Calculated properties

Compound, Space group, System, Method, Remark, Result, expt.
NbZrS2Te2, -, "two-dimensional crystal, +2.4% biaxial strain in its plane", MACE-MPA-0 (machine-learned potential), -, E(ε) − E(0) 8.221 meV atom⁻¹; mean normal membrane stress (tension positive) 1.323 N/m, -
MnRuCo2Si2, P-3m1, -, PET-OMat-S (machine-learned potential), without LO-TO splitting, highest optical phonon frequency at Γ 342 1/cm, -
TlGaSe2, -, sheet, DFT (LDA), doubtful, conduction band minimum below the vacuum level 4.43 eV, -
FePd9, P-6m2, -, PET-OMat-S (machine-learned potential), -, ΔEf -0.01 eV per atom, -
NbN, Fm-3m, on the lattice of ZrN, DFT (PBEsol), -, incompressibility 190 GPa, "unstrained NbN (Fm-3m): bulk modulus 292 GPa (single crystal, from measured single-crystal elastic constants)"
TiIrCo2, P4/mmm, -, DFT (PBEsol), -, Debye temperature (elastic) 491.2 K, -
RuCo4Cu, C2/m, +1.2% uniaxial strain along [100], DFT (PBE), -, electronic density of states near the Fermi level (within about 0.2 eV) 1.280 states/eV per atom; electron spin polarization in an energy window around EF -34.87 %; highest spin magnetic moment among all atomic sites 1.550 Bohr magnetons; E(ε) − E(0) 1.490 meV atom⁻¹; uniaxial stress σ (positive in tension) 3.384 GPa, -
orthorhombic ZnSnN2, Pna21, -, r²SCAN+SOC, -, cell volume per atom 13.5 Å³/atom, -
MgZn3O4, P3m1, "+2.4% biaxial strain in the (0001) plane, other dimensions held", DFT (PBEsol), -, hole effective mass (harmonic mean over directions) 0.768 mₑ; E(ε) − E(0) 12.60 meV atom⁻¹; average in-plane stress (tensile positive) 6.971 GPa, -
Cu6Zn, R-3m, -, DFT (PBEsol), -, electronic density of states near the Fermi level (within about 0.2 eV) 0.281 states/eV per atom, -
SnSi3Ge4, Amm2, -1% biaxial strain in the (001) plane, DFT (PBE), -, cell volume per atom 23.5 Å³/atom, -
RuNiSi4, R-3m, at 3 GPa, MACE-MPA-0 (machine-learned potential), -, cell volume per atom 14.1 Å³/atom, -